First-principles data

With DFT-r2SCAN, we obtain for Pd₃Ru (space group Pm3̄m) a VRH shear modulus G of 88.67 GPa, a Young's modulus E in the Hill approximation of 234.6 GPa, a C11 of 295.4 GPa, a C12 of 184.0 GPa, a C44 of 121.1 GPa and a Poisson's ratio ν_H in the Hill approximation of 0.323.
Calculations on PdFe (space group Pm3̄m) (in the unit cell of CoFe) with DFT-PBE yield an electronic density of states near the Fermi level (within about 0.2 eV) of 1.267 states/eV per atom, a mean Fermi velocity ⟨v_F⟩ of 3.124 10⁵ m/s, a spin polarization around the Fermi energy of -83.42 %, a maximum site-projected spin moment of 2.813 μB, an orientationally averaged unscreened plasma frequency of 6.960 eV and a directionally averaged resistivity–mean free path product of 5.067 10⁻¹⁶ Ω m². In experiments on unstrained PdFe (P4/mmm), the ordered moment is 3.01 μB (for Fe, extrapolated from room temperature to 0 K, by neutron diffraction).
With PBE+D3(BJ), we obtain for demicheleite-(Br) (bismuth sulfobromide) ((100) plane strained biaxially by +3%) a computed band gap of 1.81 eV. Measurements on unstrained BiSBr (Pnma) find an optical gap of 1.96 eV (optical absorption).
With PBEsol+U, we obtain for Na2SbNO6 (space group R32) (remark: doubtful) a m_e* of 0.92 mₑ.
With DFT (LDA), we obtain for Fe3RhN (space group Pm-3m) (+0.8% biaxial strain in the (111) plane) a lattice parameter a of 3.725 Å, a mass density of 9.141 g/cm^3, a mean distance to the closest neighbouring atom of 2.014 Å, a minimum first-shell distance around Rh of 2.621 Å, a longest Rh bond length in the first coordination shell of 2.646 Å and an out-of-plane strain normal to (111) of -0.656 %.
With PET-MAD-S 1.6 (machine-learned potential), we obtain for InSbAl₂As₄ (space group Pm) a formation energy of -0.26 eV/atom.
With DFT-PBEsol, we obtain for L12 LuAl₃ (remark: doubtful) a mean Fermi velocity ⟨v_F⟩ of 7.036 10⁵ m/s.
Calculations on Ca3Fe2O6 (space group I4/mmm) with rigid-ion Morse (force field) yield a C44 of 43.02 GPa, a Poisson's ratio ν_H in the Hill approximation of 0.328, a longitudinal wave speed c_L in a polycrystal of 7.031 km s⁻¹, a transverse sound velocity v_t of the polycrystalline aggregate of 3.556 km s⁻¹ and an elastic Debye temperature θ_D of 513.5 K.